Calculated properties

According to DFT-LDA, HfNi<sub>4</sub>S<sub>4</sub> (space group I-42m) (remark: doubtful: it includes the strain energy of another functional's geometry) has a heat of formation of -0.6 eV per atom.
At the TM level, D019 Fe<sub>3</sub>Ga (-3% isotropic strain within the (0001) plane) shows a magnetic moment of 1.6 Bohr magnetons per atom.
According to DFT-LDA, zinc-blende manganese mononitride (space group F-43m) has a computed band gap of 0.0 eV.
At the GGA-PBEsol level, TmMn<sub>2</sub>Ge<sub>2</sub> (space group I4/mmm) (-1.5% isotropic strain within the (110) plane) shows a spin polarization P close to the Fermi level of -79.22 %, a maximum atom-resolved spin moment of 1.957 Bohr magnetons, a ΔE vs. the undeformed cell of 5.448 meV atom⁻¹ and an average in-plane normal stress (+ tensile, − compressive) of -4.038 GPa. In the lab, unstrained TmMn2Ge2 (I4/mmm) shows an ordered moment of 6.63 μB (polycrystal, for Tm, 2 K, neutron powder diffraction).
According to PET-OMAD-S (machine-learned potential), MgAl<sub>2</sub>B<sub>6</sub> (space group P6/mmm) has a compression modulus of 162 GPa.
At the TM level, PbHg<sub>2</sub>Se<sub>2</sub>Te (space group Immm) shows a computed band gap of 0.0 eV.
At the optB88-vdW level, YWO<sub>4</sub> (space group I4<sub>1</sub>/a) (under 12 GPa) shows a computed band gap of 0.0 eV.
According to HSE06+D3, selenium monosulfide (SeS) (space group P1) (+2% isotropic strain within the (001) plane) has a CBM effective mass of 0.82 m₀.
According to r2SCAN+rVV10, Ta<sub>5</sub>Te<sub>2</sub> (space group I4/mmm) (remark: doubtful: it includes the strain energy of another functional's geometry) has a heat of formation of -0.2 eV per atom.
At the r²SCAN level, KRhF6 (space group R-3) (remark: doubtful) shows a volume per atom of 14 Å³/atom.
At the GGA-PBEsol level, ScCu<sub>5</sub> (space group F-43m) shows a computed band gap of 0.0 eV.
According to HSE06+D3(BJ), C<sub>12</sub>H<sub>18</sub>As<sub>2</sub>O<sub>5</sub> (space group P1) (under 1.5 GPa) has a computed direct band gap of 2.096 eV.
According to GGA-PBEsol, Cs<sub>3</sub>NaAu<sub>2</sub>Sb<sub>2</sub> (space group Pm) has a computed direct band gap of 0.971 eV.
According to MACE-MPA-0 (machine-learned potential), GeSi<sub>12</sub>C (space group R3m) (+0.5% isotropic strain within the (0001) plane) has a ΔE vs. the undeformed cell of 0.563 meV atom⁻¹ and an average in-plane normal stress (+ tensile, − compressive) of 0.933 GPa.
At the PET-OMat-S (machine-learned potential) level, Lu<sub>2</sub>FeGaC (space group P4/mmm) shows a lowest zone-center optical phonon frequency (negative if imaginary) of 58.74 cm⁻¹.
According to PBEsol+U, InFeGaF6 (space group C2) (spins parallel) (remark: doubtful: the cell isn't fully relaxed) has a maximum atom-resolved spin moment of 3.458 Bohr magnetons.